DFT results

When ZnTa2O6 in P42/mnm, No. 136 is calculated with r2SCAN, the a-axis length is 4.739 Å, the cell length c is 9.189 Å, the ρ_calc is 8.421 g/cm^3, the mean NN distance is 1.993 Å, the shortest O nearest-neighbour distance is 1.976 Å and the maximum first-shell bond length around oxygen is 2.126 Å. As measured, WS2 (P63/mmc) has a = 3.154 Å (2H) and a density of 7.7325 g/cm³ (molybdenite, 299 K, X-ray diffraction). We ran r²SCAN+D3(BJ) on 2H-WS2 and found that its a-axis length is 3.169 Å, its cell length c is 12.40 Å, its ρ_calc is 7.640 g/cm^3, its mean NN distance is 2.405 Å, its shortest S nearest-neighbour distance is 2.405 Å and its maximum first-shell bond length around sulfur is 2.405 Å. When MgInAlSe4 in I-4, No. 82 is calculated with r2SCAN, the a-axis length is 5.929 Å, the cell length c is 10.94 Å, the ρ_calc is 4.160 g/cm^3, the mean NN distance is 2.453 Å, the shortest In nearest-neighbour distance is 2.602 Å and the maximum first-shell bond length around indium is 2.602 Å. As measured, ZnIn2S4 (R3m) has a = 3.873, c = 37.067 Å (polytype IIIa) and a density of 4.38 g/cm³ ((III)a layered polytype). We ran r²SCAN+D3(BJ) on rhombohedral ZnIn2S4 and found that its a-axis length is 3.874 Å, its cell length c is 36.64 Å, its ρ_calc is 4.427 g/cm^3 and its mean NN distance is 2.437 Å. When Nb4CN2 in I-4m2 is calculated with r2SCAN, the a-axis length is 4.413 Å, the cell length c is 8.725 Å, the ρ_calc is 8.047 g/cm^3 and the mean NN distance is 2.172 Å. In the lab, Cu3AsS4 (enargite, Pmn21) shows a density of 4.4 g/cm³ (mineral, specific gravity). We ran r2SCAN on Cu3AsS4 in P-43m and found that its a-axis length is 5.259 Å, its ρ_calc is 4.496 g/cm^3, its mean NN distance is 2.274 Å, its shortest As nearest-neighbour distance is 2.298 Å and its maximum first-shell bond length around arsenic is 2.298 Å. When Ni2Cu2Al in I4/mmm (-1% biaxial strain in the (001) plane) is calculated with r2SCAN, the a-axis length is 2.768 Å, the cell length c is 14.73 Å, the ρ_calc is 7.990 g/cm^3, the mean NN distance is 2.436 Å, the shortest Al nearest-neighbour distance is 2.430 Å and the maximum first-shell bond length around aluminum is 2.430 Å. When LaIrH6 in R-3m, No. 166 ((11-20) in-plane biaxial strain of -1.2%) is calculated with r2SCAN, the a-axis length is 4.640 Å, the cell length c is 11.78 Å, the ρ_calc is 7.581 g/cm^3, the mean NN distance is 1.765 Å, the shortest H nearest-neighbour distance is 1.652 Å and the maximum first-shell bond length around hydrogen is 1.652 Å. We ran r2SCAN on In2Al5As4Sb3 in R3m, No. 160 and found that its a-axis length is 4.245 Å, its cell length c is 73.02 Å, its ρ_calc is 4.502 g/cm^3 and its mean NN distance is 2.536 Å. When NbPt3 in Pm-3m, No. 221 is calculated with r2SCAN, the a-axis length is 3.973 Å, the ρ_calc is 17.95 g/cm^3, the mean NN distance is 2.810 Å and the average distance from Pt to its 12 nearest neighbors is 2.810 Å. We ran r2SCAN on Ti2TaNbC4 in P4mm and found that its a-axis length is 3.119 Å, its cell length c is 8.807 Å, its ρ_calc is 8.092 g/cm^3 and its mean NN distance is 2.148 Å. When HgZnSTe in R3m, No. 160 is calculated with r2SCAN, the a-axis length is 4.235 Å, the cell length c is 42.04 Å, the ρ_calc is 6.495 g/cm^3 and the mean NN distance is 2.504 Å. We ran r2SCAN on ordered Cd0.75Zn0.25Se in Amm2, No. 38 and found that its a-axis length is 4.241 Å, its unit-cell edge length b is 8.513 Å, its cell length c is 12.06 Å, its ρ_calc is 5.478 g/cm^3 and its mean NN distance is 2.556 Å. Experiment gives V3Pd (Pm-3n) a = 4.816 Å (diffraction). We ran r2SCAN on A15 V3Pd and found that its a-axis length is 4.781 Å, its ρ_calc is 7.879 g/cm^3 and its mean NN distance is 2.461 Å. When InAl3As2Sb2 in R3m, No. 160 ((0001) in-plane biaxial strain of +3%) is calculated with HSE06, the a-axis length is 4.394 Å, the cell length c is 41.21 Å, the ρ_calc is 4.259 g/cm^3, the mean NN distance is 2.604 Å, the shortest As nearest-neighbour distance is 2.458 Å and the maximum first-shell bond length around arsenic is 2.676 Å. We ran r2SCAN on AlGaSb2O8 in P2, No. 3 and found that its a-axis length is 4.502 Å, its unit-cell edge length b is 5.505 Å, its cell length c is 4.978 Å, its ρ_calc is 6.303 g/cm^3, its mean NN distance is 1.932 Å and its β (conventional cell) is 90.23 degrees.